DFT results

With r²SCAN+rVV10, we obtain for MoAs₂Te₂ [P3m1] a volume of 26 Å³/atom.
Experimentally, V2O5 (Pmmn) has a volume of 12.65 Å³/atom (diffraction). With r2SCAN, we obtain for V2O5 [P4] (no spin) a volume of 13 Å³/atom.
Experimentally, ZrTc2 (P63/mmc) has a volume of 17.01 Å³/atom (diffraction). Calculations on ZrTc₂ [Fd3̄m] with PBEsol yield a volume of 17 Å³/atom.
Calculations on ZrTa₂Tc₂Os [P3̄m1] with r2SCAN yield a volume of 16 Å³/atom.